Mg2SnHg2S5 [No. 160] / MACE-MPA-0 (machine-learned potential) / softest optical mode frequency at q = 0 (negative if unstable): -71.18 cm^-1
Ba3NaMg4 [P4/mmm] / DFT (r2SCAN) / ρ_calc: 2.862 g/cc / average distance from each atom to its closest neighbor: 3.619 Å / unit-cell edge length a: 4.217 Å / c-axis lattice parameter: 17.36 Å / avg. NN distance at the Na site (8 neighbors): 3.423 Å
FeIr2Co [No. 59], (001) plane strained biaxially by +2%, remaining dimensions unchanged / MS-B86bl / net magnetization: 0.91 Bohr magnetons per atom
Y5CSe4 [No. 87] / hybrid DFT (HSE06) / density of electronic states g(E) within roughly 0.2 eV on either side of the Fermi level: 0.393 states/eV per atom
HfNiSi2 [No. 31] / SCAN (remark: doubtful: it includes the strain energy of another functional's geometry) / formation energy: -0.56 eV atom⁻¹
BSe [No. 164] / rev-vdW-DF2 / median of the energy distribution of optical transitions: 5.779 eV
ZrCu4Cd [No. 216] / hybrid DFT (HSE06) / density of electronic states g(E) within roughly 0.2 eV on either side of the Fermi level: 0.139 states/eV per atom / arithmetic mean of the Voigt and Reuss shear moduli: 62.03 GPa / E_Hill: 159.6 GPa / elastic tensor component C11: 191.5 GPa / elastic tensor component C12: 91.18 GPa / elastic tensor component C44: 71.49 GPa
ZnBi2O4 [No. 12] / r2SCAN+rVV10 (remark: doubtful: it relaxed to a cell whose proportions differ from the given one's by over 8%) / volume: 14.5 Å3/atom
NbSiC2 [No. 26] / DFT (PBEsol) / volume: 11.6 Å3/atom
Ag7Ga2 [No. 164] / DFT (r2SCAN) / volume: 17.1 Å3/atom
Ta3Co5 [No. 65] / DFT (PBEsol) / volume: 12.7 Å3/atom
ScGaGe [No. 63] / DFT (PBEsol) / volume: 17.7 Å3/atom
Sr4CdS5 [I4/m], on the lattice of Sr4PbS5 / hybrid DFT (HSE06) / average distance from each atom to its closest neighbor: 2.932 Å / avg. NN distance at the Cd site (6 neighbors): 2.925 Å
Nb [Im-3m], +5.4% shear strain between [110] and [001] / DFT-LDA (remark: doubtful: the k-mesh, or the interpolation on it, may be too coarse) / strain energy: 1.675 meV/atom / shearing stress (τ): 0.648 GPa
Cs2U2O7 [C2/m] / DFT (r2SCAN) / volume: 19.9 Å3/atom
Ta4Mo3Ir [No. 47], (001) biaxial strain, ε = +2.4% / OFR2 / density of electronic states g(E) within roughly 0.2 eV on either side of the Fermi level: 0.567 states/eV per atom / strain energy: 20.35 meV/atom / average of the two in-plane principal stresses (tension taken as positive): 8.167 GPa
Ca2ScAuS6 [Fm-3m] / DFT (PBEsol) / formation energy: -0.85 eV atom⁻¹
Sr2Mn2OSe2F2 [No. 139], FM / PBEsol+U / maximum spin magnetic moment on a single atom: 4.529 μB
Mn5Fe4Ni [No. 123] / PET-OMat-S (machine-learned potential) / volume: 11.3 Å3/atom
FeGa2S4 [No. 164], FM / rev-vdW-DF2 / net magnetization: 0.55 Bohr magnetons per atom
Ta5TiGa2C2 [No. 38] / MACE-MPA-0 (machine-learned potential) (remark: without LO-TO splitting) / maximum zone-center phonon frequency (no LO-TO splitting): 519 cm^-1
RuFeCoGa [No. 216] / MACE-MPA-0 (machine-learned potential) / formation energy: -0.17 eV atom⁻¹
RuWMoO8 [No. 8], (100) biaxial strain, ε = -1.5% / DFT (r2SCAN) / computed E_g: 0.00 eV
Rb4MoS4 [No. 215] / DFT (r2SCAN) / volume: 33.1 Å3/atom
Ag3Cu2NiIn2 [No. 160], under 10 GPa / PET-OMAD-S (machine-learned potential) / volume: 14.5 Å3/atom
MnNi4Ge6 [I-42m] / DFT (PBEsol) / formation energy: -0.13 eV atom⁻¹
4H-SnS2, uniaxially strained by -1% along [11-20] / LDA (VWN) / computed E_g: 1.20 eV; vs measured: unstrained SnS2 (4-layer polytype, P63mc): band gap 2.22 eV (optical absorption)
ordered Mg0.125Cd0.5Zn0.375S [No. 156], uniaxially strained by +0.8% along [0001] / MACE-MPA-0 (machine-learned potential) / volume: 23.6 Å3/atom
Cu2Mo2O7 [No. 2] / DFT (r2SCAN) (remark: doubtful) / conduction-band effective mass: 3.95 m_e
KAu2P [No. 122], (001) biaxial strain, ε = -0.75% / hybrid DFT (HSE06) (remark: doubtful) / computed E_g: 1.36 eV
cubic K2TeBr6, uniaxially strained by -2% along [001] / hybrid DFT (HSE06) / ρ_calc: 3.558 g/cc / average distance from each atom to its closest neighbor: 2.945 Å / minimum first-shell distance around Br: 2.690 Å / maximum first-shell Br–neighbour separation r_max: 2.698 Å / mean ε_trans: 0.759 %
Sr2ErPt4Si3 [No. 115], (001) biaxial strain, ε = -2% / MACE-MPA-0 (machine-learned potential) / strain energy: 4.734 meV/atom / average of the two in-plane principal stresses (tension taken as positive): -1.879 GPa